HISS+SOC gives the (110) surface of Sr2V2O7 (space group C2/m) (11.8 Å film) a calculated min. direct gap of 5.883 eV. When bulk Sr2V2O7 (P-1) is measured, the band gap is 2.97 eV (powder, UV-visible absorption edge).
HSE06 gives tetragonal GaMgPd5 (space group P4/mmm, No. 123) a density of states within about 0.4 eV of the Fermi energy of 0.294 states/eV per atom.
vdW-DF2 predicts that the (1 0 0) face of tetragonal Ru2Si2Zr (space group I4/mmm, No. 139) (slab thickness = 4.1 Å) (remark: doubtful: it includes the strain energy of another functional's geometry) has a surface formation energy of 1.72 J/m^2.
MACE-MPA-0 (machine-learned potential) gives tetragonal Ca3Pd4Y (space group P4/mmm, No. 123) a volume of 22.0 Å3/atom.
PET-OMat-S (machine-learned potential) gives rhombohedral CoPdPt2Se6 (space group R-3, No. 148) a bulk modulus B0 of 52 GPa.
PBEsol predicts that the (0 0 1) face of padmaite (BiPdSe) (slab thickness = 12.8 Å) has a surface formation energy of 0.57 J/m^2.
r²SCAN+rVV10 gives substitutional lead on the gallium site (site 2 of 2) in monoclinic gallium sesquisulfide (space group Cc, No. 9) (substitution level 1/12) a substitutional energy of 2.23 eV.
LDA predicts that stannite CCdTS has a calculated maximum bandgap in the neighbourhood of the Fermi energy of 0.350 eV and a calculated ε(lowest unoccupied) − ε(highest occupied) of 0.000 eV. Experiment gives it a band gap of 1.4 eV (tetragonal).
PBEsol gives the (0 0 1) face of triclinic TaW (space group P-1, No. 2) (slab thickness = 9.1 Å) a calculated band gap of 0.00 eV.
r²SCAN+SOC gives the (0 0 1) face of tetragonal BeGeTe4Tl2 (space group I-42m, No. 121) (slab thickness = 6.5 Å) (remark: doubtful: it includes the strain energy of another functional's geometry) a surface formation energy of 0.49 J/m^2.
r2SCAN gives tetragonal Co12Ta2W (space group I4/m, No. 87) (remark: doubtful: it includes the strain energy of another functional's geometry) a formation energy from the elements of 0.04 eV atom⁻¹.
PBEsol predicts that substitutional sulfur on the nitrogen site (site 4 of 4) in orthorhombic N3Ti5V (space group Cmmm, No. 65) (substitution level 1/12) has a density of states within about 0.4 eV of the Fermi energy of 0.574 states/eV per atom.
r²SCAN+SOC predicts that the (1 1 0) face of monoclinic Br6Li2U (space group C2/m, No. 12) (slab thickness = 11.4 Å) has an electron affinity of 5.12 eV.
HSE06 gives the (0 1 0) face of monoclinic AsGa2In2P3 (space group Cm, No. 8) (slab thickness = 6.0 Å) a calculated band gap of 1.75 eV.
r²SCAN+SOC gives tetragonal InTeZr (space group I4/mmm, No. 139) a density of states within about 0.2 eV of the Fermi energy of 0.430 states/eV per atom.
PBEsol gives Ir3Rh (space group Pm-3m) a volume of 13.9 Å3/atom.